When trigonal Ru₂Ni (No. 164) (ε_biax = +0.8% in the (0001) plane) is calculated with r2SCAN, the strain normal to the (0001) plane is -0.414 %. We ran LAK on PMCA copper zinc tin sulphide (remark: doubtful: it includes the strain energy of another functional's geometry) and found that its formation energy is -0.67 eV/atom. As measured, Cu2ZnSnS4 (I-4) has a formation enthalpy of -467.6 kJ/mol, or -0.6058 eV/atom. When rhombohedral MnPtO₃ (No. 148) is calculated with SCAN, the net magnetic moment is 0.00 μB/atom. We ran PBEsol on hexagonal Li3P (P63/mmc) and found that its bulk modulus is 42 GPa. As measured, it has a bulk modulus of 30 GPa (hexagonal Na3As-type, powder, 300 K, XRD pressure-volume data). When rhombohedral BaCuGe₂ (No. 166) (same cell size and shape as BaPdGe₂) is calculated with AM05 (remark: doubtful: the average over energy may be far from the value at the Fermi level itself, and can even change the other way), the density of states within about 0.2 eV of the Fermi level is 0.487 states/eV per atom. We ran LDA on cubic HgAl₂ (No. 225) (remark: without LO-TO splitting) and found that its highest zone-center phonon frequency is 230 cm-1. We ran MACE-MPA-0 (machine-learned potential) on PbS2 (I4/mcm) and found that its volume is 24.4 Å³/atom. We ran PBEsol on cubic silver tetracyanoborate (No. 215) and found that its mean electronic relative permittivity is 2.632, its long-wavelength refractive index (mean over directions) is 1.622 and its birefringence (extraordinary less ordinary index) is 0.000.